Calculated properties

PBE+D3 gives K6Cl5Br (P2/m) (remark: doubtful) a direction-averaged hole mass m_h (harmonic mean) of 2.400 m_0.
GGA-PBE gives Ti_Cr in C15 NbCr2 (substitution level 1/16) a substitution energy E_sub of -0.06 eV.
LDA predicts that the (11-20) 2H delafossite CuInO2 surface (d_slab = 4.9 Å) has a surface formation energy of 1.13 J/m2.
PET-OMat-S (machine-learned potential) predicts that BeZn4Se5 (I-4m2, #119) has an enthalpy of formation of -0.71 eV/atom.
LDA gives H_i^{0} in Ti2AlN MAX phase (32-atom host supercell) an electronic DOS in a window of about ±0.4 eV centered on the Fermi energy of 0.438 states/eV per atom.
vdW-DF-C09 predicts that LuNbSe6 (Pm, #6) has an electronic DOS in a window of about ±0.2 eV centered on the Fermi energy of 0.255 states/eV per atom.
LDA predicts that Ti_In in NaInSe2 (R-3m, #166) (14.3% Ti doping) has a largest local spin magnetic moment μ_spin of 0.660 μ_B.
HSE gives the (001) rock-salt CaS surface (d_slab = 8.5 Å) a computed direct gap E_g,dir of 3.573 eV. In the lab, bulk CaS (Fm-3m) shows a smallest direct gap of 5.3 eV.
r²SCAN gives Sn substituting for Ti in ilmenite-type ZnTiO3 (R-3) (1 in 8) an a of 5.101 Å, a c lattice constant of 13.91 Å, an average distance from the dopant site to its 6 nearest neighbors of 2.066 Å and a relative change in mean atomic volume of 1.446 %.
LAK predicts that the (0001) β-Sn3N4 surface (d_slab = 3.5 Å) (remark: doubtful: it includes the strain energy of another functional's geometry) has a surface formation energy of 1.02 J/m2.
TPSS predicts that ordered In0.5Ga0.5Se (P2/m, #10) has an electronic DOS in a window of about ±0.4 eV centered on the Fermi energy of 0.368 states/eV per atom.
r²SCAN predicts that HfSSe (Cm, #8) has a computed band gap of 0.83 eV.
GGA-PBEsol gives a nanosheet of AlB3N4 an electron affinity χ of 1.51 eV.
PW91 predicts that ZrTiSi2O8 (P-4m2) has an enthalpy of formation of -2.92 eV/atom.
GGA-PBEsol predicts that the (11-20) Al2CTe surface (R3m, #160) (d_slab = 9.1 Å) has a surface formation energy of 0.54 J/m2.
PET-OMAD-S (machine-learned potential) gives Ni2Si (Pnma) a cell volume per atom of 10.6 A^3/atom. Experimentally, it has a volume of 10.92 Å³/atom (diffraction).
rev-vdW-DF2 predicts that a sheet of 1T-FeCl2 (P-3m1) (2 layers) has an electronic DOS in a window of about ±0.2 eV centered on the Fermi energy of 0.803 states/eV per atom, a DOS spin polarization near E_F of -100 % and a largest local spin magnetic moment μ_spin of 3.498 μ_B.
GGA-PBEsol gives the (11-20) surface of wurtzite AlN (P63mc) (11.0 Å film) an electron affinity χ of 2.94 eV. Experiment gives AlN (P63mc) an electron affinity of 1.9 eV.
HSE06@PBE predicts that the (0001) SrCd2P2 surface (P-3m1, #164) (d_slab = 7.3 Å) has a computed direct gap E_g,dir of 1.407 eV. When SrCd2P2 (P-3m1) is measured, the band gap is 1.29 eV (a direct gap, at 298 K, by photoluminescence, on a powder).
GGA-PBEsol gives the (010) surface of HfSiO4 (Cmmm) (6.5 Å film) an electron affinity χ of 5.31 eV.
GGA-PBEsol predicts that N_O (site 2 of 3) in TiSi3O8 (Immm, #71) (substitution level 1/24) has a substitution energy E_sub of 4.83 eV.
GGA-PBE predicts that the (111) surface of Sn (Fm-3m) (8.2 Å film) has a surface formation energy of 0.30 J/m2. In experiments on Sn (I41/amd), the mean surface energy is 0.673 J/m² (at melting point, in vacuum, zero creep).
GGA-PBE predicts that a thin (010)-oriented layer of CoFe (slab thickness ca. 10 Å, Miller indices {110} referred to the underlying cubic lattice) has a work function Φ of 4.91 eV.
PET-MAD-S 1.6 (machine-learned potential) predicts that the (11-20) 2H-ScCuO2 surface (d_slab = 6.5 Å) has a surface formation energy of 1.20 J/m2.
GGA-PBEsol gives the (100) tetragonal ZrO2 surface (d_slab = 7.2 Å) an ionization potential (IP) of 5.88 eV.
GGA-PBE gives Bi_Sn in ζ′-Au5Sn (substitution level 1/4) (remark: doubtful) an electronic DOS in a window of about ±0.4 eV centered on the Fermi energy of 0.276 states/eV per atom.
GGA-PBEsol gives the (110) face-centered cubic Li surface (d_slab = 6.1 Å) a computed band gap of 0.00 eV. Measurements on bulk Li (bcc, Im-3m) find a band gap of 0 eV (a metal, no gap).
GGA-PBEsol gives the (110) TaMn2Al surface (Fm-3m, #225) (d_slab = 4.2 Å) an electronic DOS in a window of about ±0.2 eV centered on the Fermi energy of 0.812 states/eV per atom, a DOS spin polarization near E_F of -32.86 % and a largest local spin magnetic moment μ_spin of 1.925 μ_B.
GGA-PBEsol gives the (11-20) Zr2CN surface (R-3m, #166) (d_slab = 4.9 Å) a work function Φ of 3.38 eV.
r²SCAN gives the (11-20) PbCdSSe surface (P3m1, #156) (d_slab = 8.1 Å) an electron affinity χ of 3.84 eV.
GGA-PBE predicts that Si2P2O (Cmc2_1, #36) has an a of 10.09 Å, a lattice constant b of 6.368 Å, a c lattice constant of 5.907 Å, a theoretical density of 2.348 g cm⁻³, a nearest-neighbor distance averaged over all atoms of 1.896 Å and a shortest nearest-neighbor distance of 1.673 Å.
GGA-PBEsol gives Hf substituting for Zr in C15 ZrMo2 (Fd-3m) (1 in 8) a substitution energy E_sub of -0.10 eV.